DFT results

| crystal | space group | system | theory | remark | result | experimental value |
|---|---|---|---|---|---|---|
| molybdenum tetraboride | Immm | +2% (001) biaxial strain | LDA | - | calculated VBM–CBM gap 0.00 eV | - |
| chalcopyrite silver aluminum diselenide | - | at 3 gigapascals | HSE06@PBE | - | calculated direct gap Eg,dir 2.270 eV | AgAlSe2 (I-42d) at ambient pressure: band gap 2.5 eV |
| NbWCo6 | P-6m2 | - | PET-OMat-S (machine-learned potential) | - | enthalpy of formation -0.14 eV per atom | - |
| Ta2NbPO10 | Pmm2 | - | PBEsol | - | average volume per atom 11.4 Å³ per atom | - |
| Ti2NiCo3 | Amm2 | - | PBEsol | - | density 7.883 g/cm³; average nearest-neighbor distance 2.443 Å; lattice parameter a 3.626 Å; unit-cell parameter b 3.527 Å; lattice constant c 10.91 Å; average distance from the Ti site to its 14 nearest neighbors 2.703 Å | - |
| HfSiC2 | P6_3mc | - | PET-OMat-S (machine-learned potential) | without LO-TO splitting | top zone-centre optical mode 824 cm-1 | - |
| arsenic | - | sheet, in-plane strain: -1%, biaxial | PBE+D3 | doubtful | ΔE vs. the undeformed cell 1.890 meV/atom | - |
| Zr3CN2 | C2/m | C2/m order with 50% unlike pairs | SevenNet-l3i5 (machine-learned potential) | - | average volume per atom 12.6 Å³ per atom | - |
| half-Heusler PtHfGe | - | - | PBE | - | compression modulus 150 GPa | - |
| Al2YTiO6 | Imm2 | - | PBE | - | magnetization M 0.10 μB/atom | - |
| cubic strontium zirconium oxide | Pm-3m | - | r²SCAN | - | average volume per atom 14.3 Å³ per atom | SrZrO3 (Pnma): volume 13.79 Å³/atom (diffraction) |
| ReTiS2Se2 | P-6m2 | -2.25% (0001) biaxial strain | vdW-DF | doubtful | highest spin magnetic moment among all atomic sites 0.268 Bohr magnetons | - |
| Al2InAsP2 | Cm | - | PBEsol | - | calculated VBM–CBM gap 1.41 eV | - |
| wurtzite InP | P63mc | - | PBE | - | stiffness matrix element C33 121.0 GPa; stiffness matrix element C44 26.22 GPa; Hill-averaged Poisson ratio 0.278; HV (empirical estimate) 4.731 GPa; polycrystalline longitudinal sound velocity 4.708 km s⁻¹; transverse acoustic velocity vT in polycrystalline form 2.611 km s⁻¹ | InP (cubic, F-43m): Knoop hardness 535 kgf/mm², or 5.25 GPa (298 K); InP (zincblende, F-43m): Poisson's ratio 0.369 (300 K, stress and strain within {111} plane; derived from measured elastic constants, ultrasonic wave velocity), longitudinal speed of sound 5.13 km/s (300 K), transverse speed of sound 3.103 km/s (300 K, one of two shear modes) |
| ordered ZnTe0.25Se0.75 | P-43m | at 8 gigapascals | HSE06@PBE | - | calculated VBM–CBM gap 2.21 eV | - |
| AuCoC4 | R-3m | - | PBEsol | - | density of electronic states g(E) within roughly 0.2 eV on either side of the Fermi level 0.394 states/eV per atom | - |
| Sn2Pb2Ti2Zr | Fmmm | - | PBE | - | density of electronic states g(E) within roughly 0.2 eV on either side of the Fermi level 0.810 states/eV per atom | - |
| Zn6MgO7 | C2/m | - | rigid-ion Morse (force field) | - | minimum optical phonon frequency ω_min at the Γ point (imaginary modes negative) 143.2 cm-1 | - |
| BeLiAs | P4/nmm | +1.5% (110) biaxial strain | PBE | - | calculated VBM–CBM gap 1.03 eV | - |
| LaPdFeGe2 | F222 | -0.8% biaxial strain in the (001) plane | PBEsol | - | lattice parameter a 5.933 Å; unit-cell parameter b 5.950 Å; lattice constant c 10.26 Å; density 8.187 g/cm³; average nearest-neighbor distance 2.608 Å; shortest Ge–X distance (X in the first shell) 2.451 Å | - |
| magnesium germanium nitride | P3m1 | - | PET-OMAD-S (machine-learned potential) | - | G_VRH 63.09 GPa; Hill Young's modulus EH 164.0 GPa; stiffness matrix element C11 233.3 GPa; stiffness matrix element C12 110.1 GPa; stiffness matrix element C13 59.52 GPa; stiffness matrix element C33 302.7 GPa | - |
| Al4TeSe2S | P3m1 | - | r²SCAN | doubtful: it includes the strain energy of another functional's geometry | enthalpy of formation -0.74 eV per atom | - |
| monoclinic cupric fluoride | - | under uniaxial strain of -4.5% in the [001] direction, other dimensions fixed | PBE | not the ground state; doubtful | density of electronic states g(E) within roughly 0.2 eV on either side of the Fermi level 0.201 states/eV per atom; DOS spin polarization near EF -57.06 %; ΔE vs. the undeformed cell 12.33 meV/atom; applied uniaxial stress (σ > 0 for tension) -6.458 GPa | - |
| TaTiO4 | I-4m2 | +1% uniaxial strain parallel to [100] | revPBE | - | density of electronic states g(E) within roughly 0.2 eV on either side of the Fermi level 0.642 states/eV per atom; DOS spin polarization near EF 88.76 %; highest spin magnetic moment among all atomic sites 0.687 Bohr magnetons | - |